Computed values

hafnium cobalt silicide HfCoSi (Pnma) by r2SCAN -> cell volume per atom 14 Å3/atom
VBa₂SeS₄ (C2/m) by r2SCAN+rVV10 -> cell volume per atom 27 Å3/atom
Mn3Si2O5(OH)4 (P31m) by r2SCAN+U+rVV10 -> cell volume per atom 10 Å3/atom
Cs4NaNi3O8 (Amm2) by r2SCAN -> cell volume per atom 23 Å3/atom
Ca5GeAs2 (Ama2) by r2SCAN+rVV10 -> cell volume per atom 27 Å3/atom
CsCl-type BaTe by HSEsol -> cell volume per atom 36 Å3/atom; vs experimental value: BaTe (Fm-3m): volume = 42.62 Å³/atom (diffraction)
Ca3La2Te6 (R-3m) by r2SCAN+rVV10 -> cell volume per atom 35 Å3/atom
cesium lithium niobium selenide CsLi₂NbSe₄ (P4̄2m) by HSE06 -> cell volume per atom 39 Å3/atom